First-principles data

Experiment gives InTaO4 (P2/c) a volume of 11.98 Å³/atom (diffraction). We ran r2SCAN on wolframite indium tantalate (P2/c) and found that its mean atomic volume is 12.1 Å3/atom.
When Cs2HgSe2 (Pbam) is calculated with PBE+D3, the ΔEf is -0.88 eV atom⁻¹.